Calculated properties

crystal, space group, system, functional, result, measured
TiTaNb, No. 42, (001) slab, r2SCAN, surface energy σ 1.96 J/m^2, -
Cu3SI, No. 4, (001) slab, the study of adsorption in HSE06 (starting from r²SCAN+rVV10's structures), HSE06 adsorption energy of CO 0.02 eV, -
lithium metagermanate, No. 36, -, HSE06, calculated band gap 5.60 eV, optical gap 6.0 eV
CoWTeO6, No. 18, -, r²SCAN+U+rVV10, E_form -1.64 eV per atom, -
CuGeSiP3, No. 8, (20-1) slab, PBEsol, surface energy σ 0.81 J/m^2, -
Sc2InS, P63/mmc, -, r²SCAN+rVV10, equilibrium crystal shape (ECS) elongation 1.45; flatness of the crystal's equilibrium form 1; Wulff area ratio A_{hkl}/A_total for the dominant form 45 %; average surface energy γ_avg of the Wulff particle 1.23 J/m^2; formation energy of a 5 nm nanoparticle -1.144 eV per atom; particle sphericity from the Wulff construction 0.93, -
orthorhombic lead(II) fluoride, -, -, HSE06+D3, cell volume per atom 15.8 Å^3/atom, volume 16.01 Å³/atom (diffraction)
MnPd3Cu4, P4/mmm, -, r2SCAN, modulus of rigidity 50 GPa; tensile modulus 136 GPa, -
Ag2Ga2TeSe3, No. 5, -, r²SCAN+rVV10, cell volume per atom 25.9 Å^3/atom, -
LaMoGe3, No. 194, (10-10) slab, r2SCAN, surface energy σ 1.12 J/m^2, -
CuCd2GaTe4, No. 121, -, HSE06, N_v*K* for holes (HSE06) 0.9; HSE06 hole effective mass along the lightest direction 0.47 mₑ; maximum effective mass of holes over all directions with the HSE06 hybrid functional 0.51 mₑ; HSE06 minimum direct VB1–VB2 splitting near the VBM 0.06 eV; assured HSE06 complexity factor for holes 0.9; assured DOS mass m_d* for holes from HSE06 0.44 mₑ, -
Hg2SiO4, No. 70, -, HSE06, calculated band gap 2.96 eV, -